Within LAK, yuanjiangite (SnAu) (uniaxial [0001] strain of +0.75%) is found to have a volume of 25.0 Å³/atom. In experiments on unstrained SnAu (P63/mmc), the volume is 22.35 Å³/atom (diffraction). AuPt2Ca6 (#162) (in the unit cell of Sr6Pt2Au) was studied in LDA (VWN), where its density of states within about 0.2 eV of the Fermi level equals 0.619 states/eV per atom. Ga6Sr (#221) was studied in SevenNet-l3i5 (machine-learned potential), where its formation energy equals 0.15 eV/atom. W2ReS2Se4 (#156) (in the unit cell of ReTi2S2Se4) was studied in TASK, where its density of states within about 0.2 eV of the Fermi level equals 0.169 states/eV per atom. Within GW (G0W0@r2SCAN), In4Ge4Te3S (Pm) is found to have a calculated band gap of 0.59 eV. Al2ZnO4 spinel (#227) (+3.6% biaxial strain parallel to (111)) was studied in DFT-PBEsol, where its hole mass (harmonic mean over directions) equals 0.820 m_e, its energy relative to the unstrained cell equals 30.59 meV/atom and its mean in-plane stress, positive in tension equals 13.78 GPa. Within DFT-r2SCAN, Co6MoTi (#187) (under an applied pressure of 16 GPa) is found to have a lattice constant a of 4.947 Å, a lattice constant c of 3.987 Å, a density of 9.777 g/cm³, a mean distance to the nearest neighbour of 2.402 Å, a shortest distance from Ti to its first shell of neighbours of 2.474 Å and a longest distance from Ti to its first shell of neighbours of 2.488 Å. Within DFT-PBEsol, GaCd2LiTe4 (#82) is found to have a lowest optical phonon at the zone centre (negative if imaginary) of 38.71 cm⁻¹.